First-principles data

crystal; space group; case; experiment; method; remark; result
Sn2Si4C3Ge3; Cm, No. 8; -; -; PBE; -; density of electronic states g(E) within roughly 0.4 eV on either side of the Fermi level 0.218 states/eV per atom
β-quartz silica; -; -; SiO2 (amorphous): band gap = 8.9 eV (approximate); HSE06@PBE; -; calculated energy gap 7.36 eV
BiTaS2Se2; Cm; sheet, 2 layers; -; PBE+D3(BJ); -; density of electronic states g(E) within roughly 0.2 eV on either side of the Fermi level 0.228 states/eV per atom
Li3Cl2I; I4/mmm, No. 139; (100) surface plane, 3.9 Å thick film; -; PBEsol; -; calculated minimum direct energy gap 3.515 eV
InGa2As3; Imm2; (010) surface, 12.2 Å film; -; LDA; -; calculated energy gap 0.64 eV
δ-GaSe; P63mc; sheet, 2 layers; GaSe (P-6m2): ionisation energy = 5.4 eV (ultraviolet photoemission in ultrahigh vacuum); r2SCAN+D3(BJ); -; ionization energy 5.68 eV
Te2Se; C2, No. 5; (100) surface plane, 18.0 Å thick film; -; PBEsol; -; "mean NN distance 2.664 Å; slab thickness between the outermost nuclei 16.43 Å; shortest interatomic distance 2.585 Å"
AlB3P4; P-43m, No. 215; -; -; PBE; -; E_f -0.22 eV/atom
GaAl5N6; P31m, No. 157; (10-10) surface plane, 9.4 Å thick film; -; HSE06@PBE; -; EA 2.65 eV
TaMo3S4Se4; P3m1, No. 156; -; -; PBE; doubtful: the average over energy may be far from the value at the Fermi level itself, and can even change the other way; density of electronic states g(E) within roughly 0.4 eV on either side of the Fermi level 0.206 states/eV per atom
Cd2SSe; P3m1; neutral Se vacancy, 36-atom cell, from the pure elements; -; PBEsol; -; E_f 2.37 eV
Si2CGe; Pmn2_1, No. 31; -; -; LDA; -; density of electronic states g(E) within roughly 0.2 eV on either side of the Fermi level 0.182 states/eV per atom
pyrite-type platinum diantimonide; Pa-3, No. 205; (001) surface plane, 9.7 Å thick film; -; r2SCAN; -; electron work function 4.75 eV
PbSO3; P21/m; (010) surface, 5.4 Å film; -; LDA; doubtful: it includes the strain energy of another functional's geometry; surface energy 0.57 J/m2
L12 Cu3Au; -; -; volume = 13.08 Å³/atom (diffraction); r2SCAN; -; atomic volume 13.0 Å³/atom
Mg2Zn3O5; Imm2; -; Zn0.6Mg0.4O (alloy, wurtzite, P63mc): optical gap = 4.35 eV (film, 298 K, direct-gap plot, excitonic edge, barrier layer, optical transmittance); PBEsol+D3; -; "calculated largest eigenvalue gap in the neighborhood of the Fermi level 1.600 eV; calculated electronic gap between occupied and empty levels 1.600 eV"
B1 tin carbide; -; (001) surface plane, 9.5 Å thick film; -; PBEsol; -; "mean NN distance 2.334 Å; slab thickness between the outermost nuclei 7.058 Å; shortest interatomic distance 2.313 Å"
Hf4CN; Cmmm, No. 65; (010) surface plane, 11.3 Å thick film; -; PBEsol; -; "mean NN distance 2.213 Å; slab thickness between the outermost nuclei 10.38 Å; shortest interatomic distance 2.177 Å"
ordered ZrAs1.5P0.5; Pm, No. 6; -; -; PET-OMAD-S (machine-learned potential); -; bulk modulus B0 117 GPa
rutile GeO2; P42/mnm; (100) surface, 13.3 Å film; -; PBEsol; -; surface energy 1.05 J/m2
TiZrTe4; P2/m; -; -; rev-vdW-DF2; -; atomic volume 28.1 Å³/atom
W9Ge6Si11Sb; Cm, No. 8; -; -; PBE; -; "lattice constant a 8.728 Å; cell length b 9.881 Å; lattice parameter c 9.897 Å"
ZrTiSi2O8; Pm; -; -; rSCAN; -; calculated energy gap 4.83 eV
Ga6N5P; Cm, No. 8; substitutional O on the N site (site 3 of 5), 1/10 substitution; -; r2SCAN; -; substitutional energy -1.06 eV
SnSSe; P2_1/m, No. 11; sheet, 3-layer; -; r2SCAN+D3(BJ); -; EA 5.26 eV
o-silicon phosphide; -; -; -; rev-vdW-DF2; -; harmonic average of the effective mass of holes over crystal directions 0.714 m_e
α-mercuric iodide; -; sheet, 2-layer; -; LDA; -; ionization energy 6.19 eV
Ge8S4TeSe3; Cm, No. 8; -; -; rev-vdW-DF2; -; "average distance between Se and its 3 nearest neighbours 2.602 Å; average distance between Te and its 3 nearest neighbours 2.756 Å"
lithium sulfide; I4/mmm, No. 139; neutral S self-interstitial, -1% biaxial (001) strain, 48-atom supercell, S-rich conditions; -; PBEsol; -; E_f 1.65 eV
TiGeSi2N4O2; P1, No. 1; -; -; r2SCAN; doubtful; harmonic average of the effective mass of holes over crystal directions 1.764 m_e
NbSiC2; P63mc; (11-20) surface, 8.0 Å film; -; PBE; -; electron work function 3.81 eV
InGa2AlSbAs3; Cm, No. 8; -; -; r2SCAN; -; "average distance between Sb and its 4 nearest neighbours 2.643 Å; average distance between As and its 4 nearest neighbours 2.528 Å"